First-principles data

r²SCAN run on TbIr3B2(10-11) in P6/mmm, no. 191, another termination finished: surface energy per unit area = 1.96 J m⁻²
r2SCAN+rVV10 run on Sm5Ag2Sb(211) in I4/mcm, no. 140 finished: surface energy per unit area = 1.19 J m⁻²
r²SCAN run on Zn4Ta2O9 in P-3c1, no. 165 finished: modulus of rigidity = 57 GPa, Young's modulus E = 155 GPa
r²SCAN run on Zr2CN in I41/amd finished: volumetric mass density = 6.89 g/cm3, E_hull (compound itself excluded from the hull) = -11 meV per atom, cohesion energy = 7.48 eV per atom, total DOS at the Fermi energy = 0.22 per eV per atom
HSE run on Ba2SrTi3O9 in P-1 finished: V/N = 18.4 Å3/atom
r²SCAN run on LiRhZnSn in F-43m, (110) surface (remark: on (110), next to Rh) finished: energy barrier for H2 dissociation from the molecularly adsorbed state (r²SCAN) = 0.02 eV, r2SCAN transition-state energy for H2 dissociation = -0.19 eV, final-state energy for H2 dissociation onto adjacent sites (r2SCAN) = -0.42 eV
r2SCAN+rVV10 run on SiB4CP4 in Cm, no. 8 finished: modulus of rigidity = 179 GPa, Young's modulus E = 403 GPa
r2SCAN+D4 run on Lu2HfS5 in P-1, no. 2 finished: volumetric mass density = 6.07 g/cm3, E_hull (compound itself excluded from the hull) = 24 meV per atom
HSE run on La2MgTiO6 in P21/c finished: V/N = 12.2 Å3/atom [experiment: volume = 12.10 Å³/atom (diffraction)]
HSE run on CsBa3O(N3)2F3 in C2/m, no. 12 finished: calculated min. direct gap = 4.10 eV
DD-RSH-CAM with spin-orbit coupling run on Li4Ca4Sb3As in Pmn2_1, no. 31 finished: calculated Eg = 1.31 eV
r²SCAN run on VRu2Os3(10-13) in P-62m, no. 189 finished: surface energy per unit area = 3.16 J m⁻²
HSE run on Rb4Ca3WO8 in P63/mmc finished: calculated Eg = 3.63 eV
r²SCAN run on Sr2Mn2O5 in Pbam, no. 55 finished: V/N = 12.5 Å3/atom [experiment: volume = 12.58 Å³/atom (diffraction)]
r2SCAN+rVV10 run on CaSnF6 in P-31c, (11-20) surface, against: CdTe (remark: about 0.8 eV more on a face of like energy) finished: ionization potential (semilocal DFT) = 10.63 eV, electron affinity at the semilocal level = 4.34 eV
r²SCAN run on TiFe2Co2Ni in P4/nmm finished: ΔEf = -0.21 eV per atom
r2SCAN+U run on Ca2NiIrO6 in P2_1/c, no. 14 finished: V/N = 11.3 Å3/atom
r²SCAN run on Cd15Zn16AlPTe31(010) in Cm, no. 8 finished: surface energy per unit area = 0.28 J m⁻²
PET-MAD, by classical dynamics run on BaThO3 in Pnma, no. 62, element: O, temperature: 1200, vacancies: 2 (remark: an upper limit) finished: log₁₀ of the oxygen self-diffusion coefficient (or its upper limit) from molecular dynamics with a universal machine-learning potential at 1200 K with 2% of O sites vacant = -6.69 cm²/s, log₁₀ σ_O (ionic, 1200 K, 2% of O sites vacant, universal-potential MD, value or upper limit) = -1.41 S/cm
r²SCAN run on GdIn6GaSe20 in P21 (remark: the magnetic order is undecided) finished: magnetic moment per atom = 0.25 Bohr magnetons per atom
r²SCAN run on ZnH2 in I-42d, no. 122 finished: volumetric mass density = 3.12 g/cm3, E_hull (compound itself excluded from the hull) = 65 meV per atom, cohesion energy = 1.98 eV per atom
r²SCAN run on CaAlCrO4(100) in Pnma, no. 62 finished: surface energy per unit area = 1.68 J m⁻²
a fit to the RPA's screening (on r2SCAN's bands) run on Li2Ba2AgAsTe2 in P3m1, no. 156 finished: range-separation parameter μ = 1.14 Å⁻¹
r²SCAN run on WIr8Tl in Cmcm, no. 63 finished: V/N = 16.0 Å3/atom
r2SCAN+U+rVV10 run on CuNi2(PO4)2(011) in P2_1/c, no. 14 finished: ionization energy = 6.68 eV
r2SCAN+U run on TiVO4 in C2/m, no. 12 finished: calculated min. direct gap = 1.28 eV
r2SCAN+rVV10 run on YCdPSe in P3m1, no. 156 finished: modulus of rigidity = 25 GPa, Young's modulus E = 67 GPa
r2SCAN+rVV10 run on Cd4Te3S in R3m, no. 160 finished: V/N = 32.0 Å3/atom
r²SCAN run on Mn4As3Te in Cmmm, no. 65 finished: ΔEf = -0.38 eV per atom
r2SCAN+rVV10 run on Sr6Mg2Sb2Te5 in P-3m1 finished: magnetic moment per atom = 0.00 Bohr magnetons per atom
r2SCAN+rVV10 run on Zn2GaSbN4 in Pc, no. 7 finished: V/N = 12.3 Å3/atom
r²SCAN run on Ba7Sc6Al2O19 in P6_3/mmc, no. 194 finished: ΔEf = -3.44 eV per atom